Computed values

1. ordered TiMg0.5Zn0.5Ga (space group P-3m1), superlattice with 2/2 periodicity: PET-MAD-S 1.6 (machine-learned potential) E_f -0.26 eV/atom
2. FeNiAu2 (space group P4mm): v2-sregTM magnetic moment 0.89 μB per atom
3. MgAu3 (space group Pmmn): PBEsol V/N 16.9 Å³/atom; vs observed: MgAu3 (Cmcm): volume = 16.92 Å³/atom (diffraction)
4. Ir2GaSn (space group P-6m2): PBEsol V/N 17.7 Å³/atom
5. MnMoCo2Ni4 (space group P4/mmm), 2 + 2 superlattice: rSCAN N(E) within ~0.4 eV of E_F 0.808 states/eV per atom, electron spin polarization in an energy window around E_F -10.07 %, maximum local spin moment 3.503 Bohr magnetons
6. IrGe (space group Pnma): optB88-vdW V/N 16.5 Å³/atom; vs observed: volume = 15.37 Å³/atom (diffraction)
7. LiBS2 (space group I-42d): MACE-MPA-0 (machine-learned potential) E_f -0.82 eV/atom
8. LaCoInGaBi (space group Pmmm), 1 + 1 superlattice: LDA V/N 22.7 Å³/atom
9. InB2 (space group P6/mmm): PBEsol E_f 0.52 eV/atom
10. Ru2CuAl3 (space group Cmmm): r2SCAN E_f -0.68 eV/atom
11. GdH3 (space group P63/mmc): HSE06 calculated bandgap 0.00 eV; vs observed: GdH3 (P-3c1): optical gap = 2.55 eV (at an unstated temperature, by optical transmission, on a film)
12. Mo6RhGa (space group Pm-3): r²SCAN+rVV10 (remark: doubtful: it includes the strain energy of another functional's geometry) E_f -0.08 eV/atom
13. MoWB (space group P4/nbm), superlattice with 2/2 periodicity: r²SCAN+SOC V/N 12.2 Å³/atom
14. AlGaTe3 (space group Imm2), superlattice with 1/1 periodicity: PBE0 calculated bandgap 2.35 eV
15. Mg2Ga2S5, sheet, two layers, parallel, S over a deeper S: HSE06+D3 calculated bandgap 2.47 eV
16. VZnAlGa (space group I-4m2), superlattice with 1/1 periodicity: MS2 N(E) within ~0.4 eV of E_F 0.559 states/eV per atom